DFT results

| Crystal | Symmetry | Case | Theory | Remark | Result | lab value |
|---|---|---|---|---|---|---|
| fcc copper | - | - | SevenNet-l3i5 (machine-learned potential) | - | Hill shear modulus 40.26 GPa; Young's modulus (Voigt–Reuss–Hill average) 111.2 GPa; elastic stiffness constant C11 182.6 GPa; elastic stiffness constant C12 141.8 GPa; elastic stiffness constant C44 63.27 GPa | shear modulus 46.4 GPa (annealed), Young's modulus 125 GPa (fcc, 298 K), C11 168.4 GPa (cubic, single crystal, 298 K), C12 121 GPa (single crystal, 300 K), C44 75.4 GPa (cubic, single crystal, 298 K) |
| cubic rubidium calcium chloride | - | - | DFT (LDA) | - | Hill shear modulus 15.29 GPa; Young's modulus (Voigt–Reuss–Hill average) 39.67 GPa; elastic stiffness constant C11 76.49 GPa; elastic stiffness constant C12 10.55 GPa; elastic stiffness constant C44 8.62 GPa | - |
| BaSrF4 | P4/mmm | - | DFT (PBEsol) | - | Hill shear modulus 29.35 GPa; Young's modulus (Voigt–Reuss–Hill average) 76.78 GPa; elastic stiffness constant C11 103.8 GPa; elastic stiffness constant C12 46.51 GPa; elastic stiffness constant C13 46.65 GPa | - |
| Au3 Ir1 Pd2 | No. 12 | - | PET-OMAD-S (machine-learned potential) | - | Hill shear modulus 54.01 GPa; Young's modulus (Voigt–Reuss–Hill average) 148.6 GPa; Poisson's ratio (Voigt–Reuss–Hill average) 0.375; polycrystalline longitudinal sound velocity 3.908 km s⁻¹; transverse sound velocity v_t of the polycrystalline aggregate 1.747 km s⁻¹; Debye temperature from elastic wave velocities 235.0 K | - |
| cubic lithium bismuthide | - | - | SevenNet-0 (machine-learned potential) | - | Hill shear modulus 8.10 GPa; Young's modulus (Voigt–Reuss–Hill average) 22.24 GPa; elastic stiffness constant C11 33.43 GPa; elastic stiffness constant C12 27.34 GPa; elastic stiffness constant C44 15.20 GPa | - |
| GaN (gallium nitride) | No. 225 | at the lattice parameters of ScN | PET-OMAD-S (machine-learned potential) | - | Hill shear modulus 61.30 GPa; Young's modulus (Voigt–Reuss–Hill average) 147.9 GPa; elastic stiffness constant C11 96.97 GPa; elastic stiffness constant C12 77.57 GPa; elastic stiffness constant C44 160.8 GPa; Poisson's ratio (Voigt–Reuss–Hill average) 0.207 | unstrained GaN (P63mc): shear modulus 123 GPa (isotropic average of measured elastic constants), Poisson's ratio 0.255 (isotropic average of measured elastic constants); unstrained GaN (hexagonal, P63mc): Young's modulus 305 GPa (Voigt average of measured single-crystal stiffnesses) |
| As1 In2 P1 | No. 8 | - | PET-OMat-S+D3(BJ) (machine-learned potential) | - | Hill shear modulus 27.95 GPa; Young's modulus (Voigt–Reuss–Hill average) 72.39 GPa; Poisson's ratio (Voigt–Reuss–Hill average) 0.295; H_V (empirical estimate) 4.220 GPa; polycrystalline longitudinal sound velocity 4.319 km s⁻¹; transverse sound velocity v_t of the polycrystalline aggregate 2.329 km s⁻¹ | - |
| Cu3 Pd3 Sb2 | No. 119 | - | MACE-MPA-0 (machine-learned potential) | - | Hill shear modulus 29.11 GPa; Young's modulus (Voigt–Reuss–Hill average) 80.52 GPa; elastic stiffness constant C11 147.5 GPa; elastic stiffness constant C12 100.1 GPa; elastic stiffness constant C13 97.15 GPa; elastic stiffness constant C33 146.6 GPa | - |
| Zn4SSeTe2 | P3m1 | - | PET-OMAD-S (machine-learned potential) | - | Hill shear modulus 25.32 GPa; Young's modulus (Voigt–Reuss–Hill average) 65.99 GPa; elastic stiffness constant C11 90.37 GPa; elastic stiffness constant C12 40.59 GPa; elastic stiffness constant C13 32.66 GPa; elastic stiffness constant C33 110.5 GPa | - |
| As1 O6 Pb2 Sc1 | No. 225 | - | MACE-MPA-0 (machine-learned potential) | - | Hill shear modulus 69.54 GPa; Young's modulus (Voigt–Reuss–Hill average) 181.3 GPa; elastic stiffness constant C11 249.7 GPa; elastic stiffness constant C12 106.0 GPa; elastic stiffness constant C44 68.05 GPa | - |
| La4N2O3 | Pnnm | - | MACE-MPA-0+D3(BJ) (machine-learned potential) | - | Hill shear modulus 28.73 GPa; Young's modulus (Voigt–Reuss–Hill average) 77.91 GPa | - |
| RbGeBr3 (rubidium germanium bromide) | No. 221 | P = 2 GPa | DFT (LDA) | doubtful | Hill shear modulus 17.92 GPa; Young's modulus (Voigt–Reuss–Hill average) 46.62 GPa; elastic stiffness constant C11 88.96 GPa; elastic stiffness constant C12 14.06 GPa; elastic stiffness constant C44 10.39 GPa; Poisson's ratio (Voigt–Reuss–Hill average) 0.301 | - |
| zinc-blende GaSb | F-43m | - | LAK | - | Hill shear modulus 37.78 GPa; Young's modulus (Voigt–Reuss–Hill average) 91.41 GPa; elastic stiffness constant C11 87.59 GPa; elastic stiffness constant C12 34.89 GPa; elastic stiffness constant C44 48.11 GPa | shear modulus 34.2 GPa (isotropic average of measured elastic constants), Young's modulus 85 GPa (polycrystal, 298 K), C11 88.3 GPa, C12 40.26 GPa (zincblende, 298 K), C44 43.25 GPa |
| Cd2 Te3 Zn1 | No. 156 | - | MACE-MPA-0 (machine-learned potential) | - | Hill shear modulus 13.64 GPa; Young's modulus (Voigt–Reuss–Hill average) 36.44 GPa; elastic stiffness constant C11 58.20 GPa; elastic stiffness constant C12 27.11 GPa; elastic stiffness constant C13 23.29 GPa; elastic stiffness constant C33 69.26 GPa | - |
| GeS (germanium monosulfide) | No. 160 | - | DFT (PBEsol) | - | Hill shear modulus 40.48 GPa; Young's modulus (Voigt–Reuss–Hill average) 97.12 GPa; elastic stiffness constant C11 130.3 GPa; elastic stiffness constant C12 27.98 GPa; elastic stiffness constant C13 33.33 GPa | - |
| Ge2 Mg1 O6 Zn1 | No. 146 | - | rigid-ion Morse (force field) | - | Hill shear modulus 89.69 GPa; Young's modulus (Voigt–Reuss–Hill average) 232.4 GPa; elastic stiffness constant C11 383.4 GPa; elastic stiffness constant C12 147.9 GPa; elastic stiffness constant C13 88.81 GPa; elastic stiffness constant C33 309.1 GPa | - |
| Ta (tantalum) | No. 229 | - | SevenNet-l3i5 (machine-learned potential) | - | Hill shear modulus 21.31 GPa; Young's modulus (Voigt–Reuss–Hill average) 61.71 GPa; elastic stiffness constant C11 235.1 GPa; elastic stiffness constant C12 177.6 GPa; elastic stiffness constant C44 17.43 GPa | shear modulus 69 GPa (bcc (A2)), Young's modulus 185.7 GPa (bcc), C11 267 GPa (single crystal, 300 K), C12 161 GPa (bcc), C44 82.5 GPa (at 25 °C, by ultrasonic pulse superposition, on a single crystal) |
| Cu1 Ge3 Te4 | No. 65 | - | MACE-MPA-0 (machine-learned potential) | - | Hill shear modulus 22.08 GPa; Young's modulus (Voigt–Reuss–Hill average) 57.70 GPa | - |
| Pt1 Se8 Sn3 | No. 164 | - | rVV10 | - | Hill shear modulus 18.01 GPa; Young's modulus (Voigt–Reuss–Hill average) 46.89 GPa; elastic stiffness constant C11 104.2 GPa; elastic stiffness constant C12 36.22 GPa; elastic stiffness constant C13 25.02 GPa; elastic stiffness constant C33 34.43 GPa | - |
| Ba3 Hf1 O9 Sn2 | No. 123 | - | SevenNet-l3i5 (machine-learned potential) | - | Hill shear modulus 93.15 GPa; Young's modulus (Voigt–Reuss–Hill average) 230.3 GPa; elastic stiffness constant C11 275.6 GPa; elastic stiffness constant C12 78.45 GPa; elastic stiffness constant C13 81.10 GPa; elastic stiffness constant C33 277.8 GPa | - |
| Al1 Ga2 In1 Sb4 | No. 160 | - | MACE-MPA-0 (machine-learned potential) | - | Hill shear modulus 22.71 GPa; Young's modulus (Voigt–Reuss–Hill average) 58.65 GPa; elastic stiffness constant C11 82.77 GPa; elastic stiffness constant C12 30.64 GPa; elastic stiffness constant C13 25.88 GPa; elastic stiffness constant C33 90.87 GPa | - |
| Mo1 Nb3 Si8 | No. 10 | - | PET-OMAD-S (machine-learned potential) | - | Hill shear modulus 113.7 GPa; Young's modulus (Voigt–Reuss–Hill average) 278.0 GPa | - |
| Co1 Mg1 O2 | No. 31 | - | rigid-ion Morse (force field) | not the ground state | Hill shear modulus 31.43 GPa; Young's modulus (Voigt–Reuss–Hill average) 86.55 GPa | - |
| In2 S1 Se1 | No. 187 | - | PET-OMat-S+D3(BJ) (machine-learned potential) | - | Hill shear modulus 16.22 GPa; Young's modulus (Voigt–Reuss–Hill average) 41.49 GPa; elastic stiffness constant C11 70.79 GPa; elastic stiffness constant C12 27.12 GPa; elastic stiffness constant C13 13.68 GPa; elastic stiffness constant C33 43.53 GPa | - |